Computed values

With PET-OMat-S (machine-learned potential), we obtain for Ti₂Co₃Al₃ (space group P-4m2) (-1.5% biaxial strain in the (001) plane) a volume of 13.2 Å³/atom. With PBE, we obtain for NaHSn₂O₅ (space group Cm) a density of 4.598 g/cm³, a mean distance to the nearest neighbour of 1.840 Å, a lattice constant a of 19.44 Å, a lattice constant b of 3.921 Å, a lattice constant c of 3.261 Å and a β of the conventional cell of 97.41 °. With PBE, we obtain for Cu₂Br₃ (space group R-3c) a net magnetic moment of 0.20 μB/atom. Calculations on cubic CsPbBr3 (space group Pm-3m) with HSE06 yield a calculated band gap of 2.41 eV. With r2SCAN, we obtain for Sn₂FeNbO₆ (space group P4/mmm) (remark: doubtful: it includes the strain energy of another functional's geometry) a formation energy of -1.74 eV/atom. With PET-OMat-S (machine-learned potential), we obtain for Ta3Cr3Ga2 (space group Pmm2) a volume of 15.0 Å³/atom. With PBEsol, we obtain for Fe2PtPd9 (space group P4/mmm) (on the lattice of Fe2PtNi9) a net magnetic moment of 0.67 μB/atom. With PBE, we obtain for YSi₂NbO₈ (space group I-4m2) an elastic Debye temperature of 663.3 K. Calculations on ZrPtAs₂Cl₂ (space group P2/m) (at 6 GPa) with LAK yield a density of states within about 0.2 eV of the Fermi level of 0.293 states/eV per atom. Calculations on Ruddlesden-Popper Sr2ZrO4 (space group I4/mmm) (-2.4% uniaxial strain along [001]) with PBEsol yield a hole mass (harmonic mean over directions) of 1.512 m_e, an energy relative to the unstrained cell of 6.048 meV/atom and a uniaxial stress, positive in tension of -5.290 GPa. With SevenNet-0 (machine-learned potential), we obtain for cubic NiAs₂ a volume of 16.2 Å³/atom. In the lab, NiAs2 (Pa-3) shows a volume of 16.01 Å³/atom (diffraction). Calculations on MnSO₃F (space group P2₁/c) with PBE+U yield a volume of 14.6 Å³/atom. Calculations on an ultrathin sheet of SnSeTe with PBEsol yield a mean distance to the nearest neighbour of 2.853 Å, a height between the outermost atoms of 4.047 Å, a lattice constant a of 3.650 Å and a mean distance from the Sn site to its 6 nearest neighbours of 2.933 Å. With r2SCAN+rVV10, we obtain for La₂CoZrO₆ (space group Fm-3m) (remark: not the ground state) a formation energy of -3.08 eV/atom. With PBEsol, we obtain for La₃Ti₂N₃O₄ (space group I-4m2) (-4.5% biaxial strain in the (001) plane) a volume of 12.5 Å³/atom. With PBE+D3(BJ), we obtain for orthorhombic HgO (+1.5% shear strain between [001] and [100]) (remark: doubtful) a mean electron effective mass of 1.25 m_e. With PBE, we obtain for ordered NbAs₀.₅P₀.₅ (space group Imm2) (+1% uniaxial strain along [100]) (remark: without LO-TO splitting) a highest zone-center phonon frequency of 363 cm-1. With PBE, we obtain for WTiO4 (space group Cmmm) (+1% uniaxial strain along [001]) a density of states within about 0.2 eV of the Fermi level of 0.603 states/eV per atom, an energy relative to the unstrained cell of 0.921 meV/atom and a uniaxial stress, positive in tension of 2.656 GPa. Calculations on Ta₂WN₃ (space group R32) with r2SCAN yield an elastic constant C33 of 797.3 GPa, an elastic constant C44 of 186.2 GPa, a Poisson's ratio (Hill average) of 0.256, a longitudinal speed of sound in a polycrystal of 6.559 km/s, a transverse speed of sound in a polycrystal of 3.756 km/s and an elastic Debye temperature of 566.3 K. With PET-MAD-S 1.6 (machine-learned potential), we obtain for 21R-SiC a volume of 10.4 Å³/atom. Experimentally, SiC (P3m1) has a volume of 10.35 Å³/atom (diffraction). Calculations on Ni2AuAg (space group P2/m) with revPBE yield a volume of 15.0 Å³/atom. Calculations on an ultrathin sheet of CdSeMoO₆ (-1.5% biaxial strain in its plane) with PET-MAD-S 1.6 (machine-learned potential) yield an energy relative to the unstrained cell of 2.820 meV/atom and a mean in-plane stress, positive in tension of -2.086 N/m. Calculations on spinel CdAl₂S₄ (space group Fd-3m) with PBEsol yield a calculated band gap of 2.49 eV. When CdAl2S4 (tetragonal, I-4) is measured, the band gap is 4.2 eV (approximate). Calculations on LaPt₄In (space group F-43m) (-0.5% biaxial strain in the (001) plane) with PW91 yield a density of states within about 0.2 eV of the Fermi level of 0.456 states/eV per atom.